Calculated properties

Q: What does PET-OMAD-S+D3(BJ) (machine-learned potential) give for Hg₆MgSe₅Te₂ [R3m] (under biaxial strain of -2.4% in the (0001) plane, other dimensions fixed)?
A: The energy difference ΔE with respect to the unstrained lattice is 12.42 meV/atom and the mean in-plane normal stress in the tension-positive convention is -3.011 GPa.

Q: What does DFT-r2SCAN give for Zr2AlO [P63/mmc]?
A: The electron-phonon resistivity at 300 K is 68 uOhm cm.

Task: estimate the SG4 result for cubic Laves phase Cr₂Hf.
Answer: DOS near E_F (about ±0.2 eV) 0.575 states/eV per atom

Task: estimate the optB88-vdW result for Pd₂Fe₂Cr [I4/mmm] (remark: doubtful).
Answer: DOS near E_F (about ±0.2 eV) 1.173 states/eV per atom, electron spin polarization in an energy window around E_F -14.59 % and highest spin magnetic moment among all atomic sites 2.196 μB

Q: What does DFT-HSE06 give for LuAlO3 [R3c]?
A: The theoretical band gap is 7.0 eV.

Q: What does PET-OMat-S (machine-learned potential) give for In₄BAs₅ [R3m]?
A: The volume per atom is 27 Å3/atom.

Task: estimate the DFT-r2SCAN result for ordered BeZnTe₀.₅Se₁.₅ [Pm] ((100)-plane biaxial strain: -2%).
Answer: theoretical E_g^dir 1.914 eV

Task: estimate the HSEsol result for IrLa [R3̄m].
Answer: DOS near E_F (about ±0.2 eV) 0.522 states/eV per atom

Task: estimate the PET-MAD-S 1.6+D3(BJ) (machine-learned potential) result for 3R-GaSe (ε_[112̄0] = +1.6%, uniaxial).
Answer: lowest optical-branch frequency at the BZ center (negative for an imaginary mode) 57.39 cm-1

Q: What does DFT-r2SCAN give for IrBa₂O₄ [I4/mmm] (ε_[110] = -1.5%, uniaxial)?
A: The volume per atom is 15 Å3/atom.

Q: What does DFT-PBEsol give for Au₂Ni₃Y [P6/mmm] (lattice fixed to that of YNi₃Cu₂) (remark: without LO-TO splitting)?
A: The highest-frequency Γ mode without LO–TO splitting is 385 cm-1.

Task: estimate the r2SCAN+SOC result for VRuTa₃N₅ [P3m1].
Answer: E_f -0.8 eV atom⁻¹

Task: estimate the PBEsol+D3 result for wurtzite GaN [P63mc] (+2.4% uniaxial strain along [1-100]).
Answer: volume per atom 11 Å3/atom
When unstrained GaN (P63mc) is measured, the volume is 11.52 Å³/atom (diffraction).

Task: estimate the DFT-r2SCAN result for AlB2-type TiB₂ (ε_[112̄0] = -1.5%, uniaxial).
Answer: cell length c 3.232 Å, mass density 4.569 g cm⁻³, average distance from each atom to its closest neighbor 1.941 Å, shortest Ti–neighbor distance in the first coordination shell 2.365 Å, longest center-to-vertex distance in the Ti coordination polyhedron 2.382 Å and mean transverse normal strain 0.210 %
Experiment gives unstrained TiB2 (P6/mmm) a density of 4.51 g/cm³. Experiment gives unstrained TiB2 (hexagonal, P6/mmm) c = 3.228 Å.

Task: estimate the rVV10 result for SnCu₂Cl₆ [R3].
Answer: E_f -0.9 eV atom⁻¹

Q: What does PBEsol+SOC give for MoSi2-type AlAu₂ (under biaxial strain of +1% in the (001) plane, other dimensions fixed)?
A: The DOS near E_F (about ±0.2 eV) is 0.250 states/eV per atom, the mean carrier speed at the Fermi energy is 10.95 10⁵ m/s, the energy difference ΔE with respect to the unstrained lattice is 3.123 meV/atom and the mean in-plane normal stress in the tension-positive convention is 3.009 GPa.

Q: What does PET-MAD-S 1.6+D3(BJ) (machine-learned potential) give for ordered In₀.₈₇₅Al₀.₁₂₅P [R3m]?
A: The E_f is -0.4 eV atom⁻¹.

Q: What does DFT-HSE06 give for YPtSb [F-43m] (-1.5% uniaxial strain along [111])?
A: The theoretical E_g^dir is 0.747 eV.
Measurements on unstrained YPtSb (F-43m) find a band gap of 0.16 eV (high-temperature resistivity).

Q: What does MACE-MPA-0 (machine-learned potential) give for SrB₂SiO₆ [R3̄] (remark: without LO-TO splitting)?
A: The highest-frequency Γ mode without LO–TO splitting is 1205 cm-1.

Q: What does DFT-r2SCAN give for MoV₂TiSe₆ [R3] (remark: doubtful; without LO-TO splitting)?
A: The highest-frequency Γ mode without LO–TO splitting is 261 cm-1.

Task: estimate the DFT-r2SCAN result for Rh2O3(II)-type Ga₂O₃ ((100)-plane biaxial strain: +2%).
Answer: energy difference ΔE with respect to the unstrained lattice 7.766 meV/atom and mean in-plane normal stress in the tension-positive convention 6.457 GPa

Q: What does DFT-r2SCAN give for InCu₃Sb [P6̄m2]?
A: The mass density is 8.158 g cm⁻³, the average distance from each atom to its closest neighbor is 2.554 Å, the unit-cell parameter a is 4.345 Å, the cell length c is 5.319 Å and the ⟨d⟩ from the Cu site to its 11 NNs is 2.786 Å.

Task: estimate the HISS result for Sr2Ru2NiIrAs4 [C222] (-3.6% biaxial strain in the (010) plane).
Answer: DOS near E_F (about ±0.2 eV) 0.274 states/eV per atom, energy difference ΔE with respect to the unstrained lattice 36.03 meV/atom and mean in-plane normal stress in the tension-positive convention -8.592 GPa

Task: estimate the DFT-r2SCAN result for Cu₆As₂O₆SeS [R3].
Answer: lowest optical-branch frequency at the BZ center (negative for an imaginary mode) -54.02 cm-1

Q: What does DFT-HSE06 give for ZnRh [Pm3̄m] (lattice fixed to that of RhAl) (remark: without LO-TO splitting)?
A: The highest-frequency Γ mode without LO–TO splitting is 238 cm-1.

Task: estimate the r2SCAN+SOC result for Ti₃C₂N [P3̄m1].
Answer: DOS near E_F (about ±0.2 eV) 0.220 states/eV per atom

Q: What does PET-OMAD-S (machine-learned potential) give for SnCu₄Pd [F4̄3m]?
A: The v_L (polycrystal) is 4.192 km/s, the speed of sound (shear waves, polycrystal) is 1.813 km/s and the Debye temperature Θ_D from the average sound velocity is 256.8 K.

Task: estimate the DFT-HSE06 result for TaZr₅ [P6̄2m].
Answer: theoretical band gap 0.0 eV

Q: What does PET-OMat-S (machine-learned potential) give for SrCuBi [P-6m2]?
A: The bulk elastic modulus is 38 GPa.

Q: What does vdW-DF2 give for SnHf₂SSe₅ [Cm]?
A: The VRH shear modulus G is 12.68 GPa, the modulus of elasticity (Hill average) is 32.54 GPa and the Hill-averaged Poisson ratio is 0.283.

Task: estimate the PET-OMAD-S (machine-learned potential) result for AlInBAs₃ [Pmn2₁].
Answer: VRH shear modulus G 39.66 GPa, modulus of elasticity (Hill average) 100.9 GPa, Hill-averaged Poisson ratio 0.272, empirically predicted hardness H_V 5.988 GPa, v_L (polycrystal) 5.027 km/s and speed of sound (shear waves, polycrystal) 2.814 km/s

Q: What does PET-OMat-S (machine-learned potential) give for PdNiSn4 [P4/mmm]?
A: The E_f is -0.3 eV atom⁻¹.